Compound & Symmetry & System & Method & Remark & Result & experiment \\
\hline
Al2B3N4P & Cm & at 4.5 GPa & rev-vdW-DF2 & - & lattice constant a 21.72 Å; lattice constant b 2.870 Å; lattice constant c 3.359 Å; density 2.750 g/cm³; mean distance to the nearest neighbour 1.539 Å & - \\
Ga5 In1 N6 & No. 8 & uniaxial strain ∥ [001]: +3%, transverse dimensions constant & DFT-LDA & - & hole mass (harmonic mean over directions) 0.405 m_e; energy relative to the unstrained cell 11.63 meV/atom; uniaxial stress, positive in tension 10.32 GPa & - \\
Sn2S3Se & Cm & Cm order with 42% unlike pairs & PBE+D3(BJ) & - & calculated band gap 0.80 eV & - \\
In2PAs & P3m1 & P3m1 order with 17% unlike pairs & r2SCAN+rVV10 & - & calculated band gap 0.45 eV & - \\
ordered Ba$_{0.5}$Sr$_{0.5}$RuO$_3$ & No. 44 & +2% (001) biaxial strain & DFT-LDA & - & spin polarisation near the Fermi level 1.61 %; largest spin moment on one atom 0.676 μB; mean in-plane stress, positive in tension 5.775 GPa & - \\
B1 N2 Sc1 & No. 166 & - & r2SCAN+D3(BJ)-ATM & - & volume 8.3 Å³ per atom & - \\
F4 Mn1 Ni1 & No. 65 & - & PET-OMat-S (machine-learned potential) & not the ground state & volume 12.6 Å³ per atom & - \\
Bi1 Nb1 O6 Sr2 & No. 87 & - & DFT (PBEsol) & - & formation energy -2.56 eV per atom & - \\
ordered CdAl$_{0.5}$In$_{1.5}$O$_4$ & No. 166 & +2.4% (0001) biaxial strain & DFT-LDA & - & electron effective mass 0.15 electron masses & - \\
Hf2 Se4 Te2 Zr1 & No. 12 & +2.4% (100) biaxial strain & DFT (PBEsol) & doubtful & density of states within about 0.2 eV of the Fermi level 0.155 states/eV per atom & - \\
B4 In2 N5 P1 & No. 156 & - & rev-vdW-DF2 & - & formation energy 0.32 eV per atom & - \\
Ag1 Co1 & No. 187 & - & DFT (PBEsol) & - & density of states within about 0.2 eV of the Fermi level 1.138 states/eV per atom; mean Fermi velocity 3.027 10⁵ m/s; spin polarisation near the Fermi level -73.41 %; largest spin moment on one atom 1.818 μB & - \\
ordered Sn$_{0.5}$Ge$_{2.5}$N$_4$ & No. 166 & - & MACE-MPA-0 (machine-learned potential) & - & shear modulus (Hill average) 128.3 GPa; Young's modulus (Hill average) 315.1 GPa; elastic constant C11 388.8 GPa; elastic constant C12 117.8 GPa; elastic constant C13 84.16 GPa; elastic constant C33 388.4 GPa & - \\
indium(II) selenide (InSe) & - & atomically thin sheet, both in-plane lattice constants changed by -0.75% & DFT (PBE) & - & ionization energy 5.99 eV & - \\
ordered Sn$_{0.25}$Ge$_{0.25}$Si$_{0.5}$O$_2$ & No. 143 & at 6 GPa & r2SCAN meta-GGA & doubtful & hole mass (harmonic mean over directions) 1.204 m_e & - \\
ordered PbSe$_{0.25}$S$_{0.25}$Te$_{0.5}$ & No. 10 & - & r2SCAN meta-GGA & doubtful & hole mass (harmonic mean over directions) 0.115 m_e & - \\
N1 Si1 Ti1 & No. 109 & - & DFT (PBE) & - & magnetic moment 0.18 μB per atom & - \\
O18 Pb2 V6 Zr1 & No. 1 & - & PBE+U & - & lattice constant a 6.880 Å; lattice constant b 6.884 Å; lattice constant c 7.087 Å & - \\
calcium carbodiimide (CaCN$_2$) & No. 166 & +1% (0001) biaxial strain & DFT (PBE) & - & volume 15.1 Å³ per atom & unstrained CaCN2 (R-3m): volume 14.54 Å³/atom (diffraction) \\
yttrium monoaluminate (YAlO$_3$) & No. 167 & - & DFT (PBEsol) & - & density 5.418 g/cm³; mean distance to the nearest neighbour 1.956 Å; lattice constant a 5.256 Å; lattice constant c 12.60 Å; shortest distance from Al to another atom 1.888 Å & YAlO3 (perovskite, Pnma): density 5.37 g/cm³ (single crystal) \\
ordered Sc$_{0.25}$In$_{0.375}$Al$_{0.375}$N & No. 35 & - & SCAN & doubtful: it includes the strain energy of another functional's geometry & formation energy -1.02 eV per atom & - \\
Al6 As6 Ga1 P1 & No. 8 & - & GFN1-xTB (tight binding) & - & lowest optical phonon at the zone centre (negative if imaginary) 51.87 cm⁻¹ & - \\
copper monoxide (CuO) & No. 131 & +1% (001) biaxial strain & MACE-MPA-0 (machine-learned potential) & - & volume 11.3 Å³ per atom & unstrained CuO (C2/c): volume 10.13 Å³/atom (diffraction) \\
Al2 Ba1 O6 Pb1 & No. 155 & at 12 GPa & DFT (PBE) & - & volume 10.9 Å³ per atom & - \\